{"formula": "Ti3Ni2", "sg": "P4/mmm, tetragonal", "case": "(110) slab, 8.4 Å film", "xc": "HSE", "DOS near E_F (about ±0.2 eV) [states/eV per atom]": 0.483}
{"formula": "ThNiAl", "sg": "P31m, trigonal", "case": "Pb substituting for Al, 1 in 9", "xc": "r2SCAN-L", "DOS near E_F (about ±0.4 eV) [states/eV per atom]": 0.587}
{"formula": "Pd14ZnAs", "sg": "Amm2, orthorhombic", "xc": "r²SCAN", "DOS near E_F (about ±0.4 eV) [states/eV per atom]": 1.033}
{"formula": "Cs2AgF5", "sg": "P4/mmm, tetragonal", "case": "Ba substituting for Cs, 25% Ba", "xc": "r²SCAN", "remark": "doubtful: the cells may be in different spin or electronic states, so their differences needn't come from the stated change", "total spin magnetic moment of the cell [μB]": 3, "highest spin moment of any atom [μB]": 0.793}
{"formula": "Rh3Co2Al5", "sg": "P2/m, monoclinic", "xc": "PET-OMat-S (machine-learned potential)", "polycrystalline shear modulus in the Voigt-Reuss-Hill approximation [GPa]": 92.68, "VRH Young's modulus [GPa]": 237.6, "maximum phonon frequency at Γ (simulation cell) [1/cm]": 389.9, "ν_VRH": 0.282, "aggregate compressional wave velocity V_P [km/s]": 6.471, "polycrystalline transverse sound velocity [km/s]": 3.566}
{"formula": "thortveitite (Sc2Si2O7)", "sg": "C2/m", "xc": "r²SCAN", "lattice parameter along the a axis [angstrom]": 6.523, "lattice parameter b [angstrom]": 8.519, "c-axis length [angstrom]": 4.695, "measured": "a = 6.503, b = 8.498, c = 4.682 Å (structure refinement, on the paper's own axes)"}
{"formula": "AgHg2BSe4", "sg": "I-4, tetragonal", "xc": "r2SCANh", "calculated electronic band gap [eV]": 0.62}
{"formula": "Cd3Hg2S4Te", "sg": "Imm2, orthorhombic", "case": "neutral Te-on-Hg antisite defect (next to 4 S), 30-atom cell, from the pure elements", "xc": "DFT-LDA", "remark": "doubtful: it includes the strain energy of another functional's geometry", "ΔE_f [eV]": 2.24}
{"formula": "HfZrMoIr", "sg": "F-43m, cubic", "case": "(110) slab, 6.9 Å film", "xc": "r²SCAN", "DOS near E_F (about ±0.2 eV) [states/eV per atom]": 1.090}
{"formula": "K2CuO2", "sg": "I4/mmm, tetragonal", "xc": "PBEsol+U", "DOS near E_F (about ±0.2 eV) [states/eV per atom]": 0.796, "spin polarisation near the Fermi level [%]": -100, "highest spin moment of any atom [μB]": 0.321}
{"formula": "YSc4AlN6", "sg": "C2/m, monoclinic", "case": "(100) slab, 4.7 Å film", "xc": "r²SCAN", "remark": "doubtful: the cell's symmetry or starting geometry may have kept it from a lower structure", "surface energy γ [J m-2]": 3.25}
{"formula": "Pd3Au7", "sg": "C2/m, monoclinic", "case": "Pt substituting for Au (site 3 of 4), 2.86% Pt", "xc": "HSE", "DOS near E_F (about ±0.4 eV) [states/eV per atom]": 0.253}
{"formula": "Au12AgZn3", "sg": "P4/mmm, tetragonal", "case": "neutral native Ag interstitial, 32-atom cell", "xc": "r²SCAN", "DOS near E_F (about ±0.4 eV) [states/eV per atom]": 0.255}
{"formula": "LiBaBi", "sg": "P63/mmc, hexagonal", "case": "S substituting for Bi, 1 in 8", "xc": "r2SCAN+SOC", "remark": "doubtful: it includes the strain energy of another functional's geometry", "substitutional energy [eV]": -0.65}
{"formula": "Ag2CuSiS4", "sg": "I-4, tetragonal", "case": "Sb substituting for Cu, 1 in 4", "xc": "MACE-MPA-0 (machine-learned potential)", "substitutional energy [eV]": 0.05}
{"formula": "Ge3Si7", "sg": "I-4m2", "case": "neutral Si vacancy (site 2 of 4), 50-atom cell, Si-rich", "xc": "r²SCAN", "ΔE_f [eV]": 4.09}